Simulation summary

According to r2SCAN, AgBaLaO₄ (space group I4mm) has an E_f of -2.2 eV/atom.
At the r2SCAN+D3(BJ) level, InAlGa2TeSe3 (space group Cm) (-0.8% biaxial strain in the (100) plane) shows a lowest ω_opt(Γ) (< 0 if imaginary) of 48.23 1/cm.
According to HSE06, AlCuNiTi (space group P6̄m2) has a mean density of states in a window of roughly ±0.2 eV centred on E_F of 0.497 states/eV per atom.
According to Hartree-Fock, BaHgSe2 (space group Amm2) has a theoretical bandgap of 7.4 eV. In experiments on BaHgSe2 (Pmc21), the band gap is 1.56 eV (optical diffuse reflectance spectroscopy).
At the LDA level, InKS₂ (space group R3m) (remark: doubtful) shows a m_e* of 0.21 m₀.
According to AK13, Ba₂MgP₂ (space group Cmc2₁) has a m_e* of 0.59 m₀.
At the MACE-MPA-0 (machine-learned potential) level, MgSrTe₂ (space group R3̄m) shows a single-crystal elastic constant C44 of 23.54 GPa, a VRH Poisson's ratio of 0.279, a longitudinal sound velocity v_l (polycrystalline) of 3.708 km s⁻¹, a S-wave velocity of the polycrystalline material of 2.053 km s⁻¹ and a Debye temperature derived from elastic moduli of 215.2 K.
At the PET-OMat-S (machine-learned potential) level, CdKRbS₂ (space group I4̄m2) shows an E_f of -0.7 eV/atom.
At the HSE06 level, CuNb₂Sb₃ (space group P4̄m2) (+1.5% uniaxial strain parallel to [001]) shows a theoretical bandgap of 0.0 eV.
At the r2SCAN level, ordered CoPSe₀.₇₅S₀.₂₅ (space group R3) shows a m_e* of 3.80 m₀.
At the r2SCAN level, CGe₄ (space group R3m) ((0001)-plane biaxial strain: +1%) shows a mean density of states in a window of roughly ±0.2 eV centred on E_F of 0.090 states/eV per atom, an E_strained − E_unstrained of 2.258 meV/atom and an average in-plane normal stress (+ tensile, − compressive) of 1.938 GPa.
According to AM05, Mn₆SSe₂Te₃ (space group Pm) (remark: not the ground state) has a mean density of states in a window of roughly ±0.4 eV centred on E_F of 0.567 states/eV per atom, a spin polarization near the Fermi level of -70.46 % and a highest spin magnetic moment among all atomic sites of 4.362 μB.